NaNpBr4 [Imma] by r2SCAN+U -> volume 37.1 Å³ per atom
Y3P2Se [No. 71] by DFT-r2SCAN -> volume 23.2 Å³ per atom
RbSb [No. 19] by r2SCAN+rVV10 -> volume 41.9 Å³ per atom [experiment: volume 42.17 Å³/atom (diffraction)]
TaNbGe [No. 62] by DFT-r2SCAN -> volume 17.0 Å³ per atom
Ba3La2UAs6 [C2/m] by r2SCAN+rVV10 -> volume 31.3 Å³ per atom
Ni2RuPtAl4 [No. 166] by DFT-r2SCAN -> volume 12.9 Å³ per atom
MnPt6Al5 [No. 12] by DFT-r2SCAN -> volume 14.5 Å³ per atom
La3Cu4Al4 [No. 217] by DFT-r2SCAN -> volume 20.7 Å³ per atom
Y3CAs [No. 63] by DFT-r2SCAN -> volume 21.9 Å³ per atom
NaTlIn2I8 [No. 119] by r2SCAN+rVV10 -> volume 46.6 Å³ per atom
ZrH2Te [No. 160] by DFT-r2SCAN -> volume 14.2 Å³ per atom
MoBr6 [R-3] by r2SCAN+rVV10 -> volume 28.5 Å³ per atom